SrGeO3 (P-1): calculated and measured properties

Density: measured: 4.47 g/cm³ (triclinic, direct density measurement) | calculated: r2SCAN 4.59 g/cm³; HSE06 4.55 g/cm³
Volume: measured: 15.06 Å³/atom (diffraction) | calculated: HSE06 15.2 Å³/atom; r2SCAN 15.07 Å³/atom